Calculated properties

RPBE predicts that cubic BiTe (space group Fm-3m, No. 225) has an average volume per atom of 35 Å3/atom. Experimentally, it has a volume of 33.85 Å³/atom (diffraction).
HSE06@PBE gives trigonal Mo2SSe2Te (space group P3m1, No. 156) (-1.5% biaxial strain in the (0001) plane) a calculated bandgap energy of 0.8 eV.
LDA gives columbite TiO2 (-2% biaxial strain in the (100) plane) a d_max from O to its first coordination shell of 2.051 angstrom and a strain perpendicular to the (100) plane of 2.269 %.
rSCAN predicts that tetragonal Bi4Mn2CaSr (space group P4mm, No. 99) (remark: not the ground state) has a spin polarisation near the Fermi level of -28.91 % and a highest spin magnetic moment among all atomic sites of 4.158 μ_B.
PBEsol predicts that trigonal AlGa2P2As (space group P3m1, No. 156) (-3.6% biaxial strain in the (0001) plane) has a hole effective mass m_h* harmonically averaged over directions of 0.225 m0.
PBEsol gives HfNbTi2O8 (space group C222) (remark: doubtful: the average over energy may be far from the value at the Fermi level itself, and can even change the other way) an electronic DOS in a window of about ±0.4 eV centered on the Fermi energy of 0.348 states/eV per atom and a spin polarisation near the Fermi level of 25.31 %.
r2SCAN+rVV10 gives hexagonal TaCsTe3 (space group P63/mmc, No. 194) (remark: doubtful: it includes the strain energy of another functional's geometry) a heat of formation of -0.7 eV per atom.
PBE+U gives olivine-type GdNaGeO4 an average volume per atom of 15 Å3/atom.
HSE06@PBE predicts that wurtzite-derived ZnSiN2 has a calculated E_g (direct) of 5.202 eV.
r2SCAN+rVV10 gives hexagonal HfSiO4 (space group P-6m2, No. 187) (-3% biaxial strain in the (0001) plane) an average volume per atom of 22 Å3/atom. Measurements on unstrained HfSiO4 (I41/amd) find a volume of 10.73 Å³/atom (diffraction).
PBE predicts that thortveitite-type In2Ge2O7 (space group C2/m) (+3.6% biaxial strain in the (010) plane, other dimensions held) has a strain energy per atom of 29.41 meV per atom and an average in-plane stress (σ_xx + σ_yy)/2 (tensile > 0) of 9.358 GPa.
PBEsol predicts that trigonal Cu2CdO3 (space group P3m1, No. 156) (-0.8% biaxial strain in the (0001) plane) has an electronic DOS in a window of about ±0.4 eV centered on the Fermi energy of 0.777 states/eV per atom, a spin polarisation near the Fermi level of -6.52 %, a highest spin magnetic moment among all atomic sites of 0.143 μ_B, a strain energy per atom of 0.994 meV per atom and an average in-plane stress (σ_xx + σ_yy)/2 (tensile > 0) of -1.330 GPa.
PBEsol gives rhombohedral Al2YLaO6 (space group R32, No. 155) a heat of formation of -3.4 eV per atom.
rev-vdW-DF2 predicts that PdWS2Se2 (space group P2/m) has an electronic DOS in a window of about ±0.2 eV centered on the Fermi energy of 0.581 states/eV per atom.
LDA+SOC predicts that beta′-ZnAg (space group Pm-3m, No. 221) (+1.5% shear strain between [001] and [110]) has an electronic DOS in a window of about ±0.2 eV centered on the Fermi energy of 0.242 states/eV per atom and a mean magnitude of the group velocity on the Fermi surface of 14.11 10⁵ m/s.
PBEsol predicts that AlN has an elastic stiffness constant C33 of 355.5 GPa, an elastic stiffness constant C44 of 111.7 GPa, a Poisson's ratio (Hill) of 0.253, an empirically predicted hardness H_V of 18.09 GPa, an aggregate compressional wave velocity V_P of 10.55 km s⁻¹ and a transverse acoustic velocity v_T in polycrystalline form of 6.068 km s⁻¹. Experimentally, it has a C33 of 402 GPa (wurtzite, Brillouin scattering), a C44 of 118 GPa, a Poisson's ratio of 0.24 (ceramic), a Vickers hardness of 12 GPa (wurtzite, ceramic, 298 K), a longitudinal speed of sound of 10.72 km/s (ceramic, hot pressed, 2 um grains, 1% voids) and a transverse speed of sound of 6333 m/s (wurtzite).
MACE-MPA-0 (machine-learned potential) predicts that Ni2PCl (space group P-4m2) (+3% biaxial strain in the (001) plane) has an average volume per atom of 17 Å3/atom.
revPBE predicts that rhombohedral ZnMgSSe (space group R3m, No. 160) (on the lattice of MgCdSSe) has a calculated E_g (direct) of 1.096 eV.
PBE+D3 gives hexagonal InBNP (space group P-6m2, No. 187) an average volume per atom of 18 Å3/atom.
PBE predicts that an atomically thin sheet of ReMoSe4 has an electron work function of 4.3 eV.
PBEsol gives NaTcO4 (space group I41/a) (at 3 GPa) a hole effective mass m_h* harmonically averaged over directions of 2.621 m0.
PBE gives cubic Ca2Ge (space group Fm-3m, No. 225) a calculated bandgap energy of 0.6 eV.
PBE predicts that a sheet of ZrMo2O8 (+0.5% biaxial strain in its plane) has an ionization potential of 8.8 eV.
PBEsol predicts that L12 SnPt3 (-0.75% biaxial strain in the (110) plane) has an electronic DOS in a window of about ±0.2 eV centered on the Fermi energy of 0.295 states/eV per atom, a mean magnitude of the group velocity on the Fermi surface of 3.109 10⁵ m/s, a strain energy per atom of 1.669 meV per atom and an average in-plane stress (σ_xx + σ_yy)/2 (tensile > 0) of -2.210 GPa.